DFT results

[PBE] 3R-CuGaO2 (remark: the highest polar mode's): zone-center transverse-optic mode frequency ωTO = 586 cm^-1
[BLYP] CoPS3 in C2/m (remark: it relaxed far from the starting structure): μ_spin(Co) = 0.92 μ_B; vs experiment: ordered moment = 3.5 μB (monoclinic layered, single crystal, for Co, 10 K, single-crystal neutron diffraction)
[LAK] cubic perovskite Cl3MnTl in Pm-3m, no. 221: μ_spin(Mn) = 4.43 μ_B; vs experiment: Cl3MnTl (phase not stated): ordered moment = 4.7 μB (for Mn, 4.2 K, neutron diffraction)
[diffusion Monte Carlo] bismite (Bi2O3), on the r2SCAN structure: cohesive energy per atom = 3.82 eV per atom; vs experiment: cohesive energy = 3.573 eV per atom (monoclinic, 0 K)
[B3LYP] AlB2-type B2Mg (remark: without LO-TO splitting): maximum zone-center phonon frequency (no LO-TO splitting) = 736 cm^-1
[r2SCAN+D4] FeO in Fm-3m: μ_spin(Fe) = 3.41 μ_B; vs experiment: ordered moment = 4.03 μB (for Fe, for the composition Fe₀.₉₉O, at 8 K, by neutron diffraction, on a powder)
[HSEsol] jeppeite (K2O13Ti6): calculated direct gap Eg^dir = 4.66 eV; vs experiment: band gap = 3.5 eV (powder)
[optB88-vdW] hcp Tm in P63/mmc: bulk elastic modulus = 48 GPa; vs experiment: bulk modulus = 45.6 GPa (298 K)
[r2SCAN0] bixbyite In2O3 in Ia-3: cell length a = 10.075 Å; vs experiment: a = 10.117 Å (C-rare earth, 298 K)
[optB88-vdW] Ni2SnZr in Fm-3m, no. 225: E_f = -0.51 eV per atom
[rVV10] V2C in Pbcn: vL = 8.32 km s⁻¹, transverse sound velocity = 4.51 km s⁻¹, Debye temp. = 672 K; vs experiment: VC0.5 (alloy, orthorhombic, Pbcn): Debye temperature = 490 K (calorimetric)
[LDA] cubic ILi: elastic tensor component C33 = 48.7 GPa, elastic tensor component C44 = 16.9 GPa, elastic tensor component C66 = 16.9 GPa; vs experiment: C44 = 13.5 GPa (rock salt, single crystal)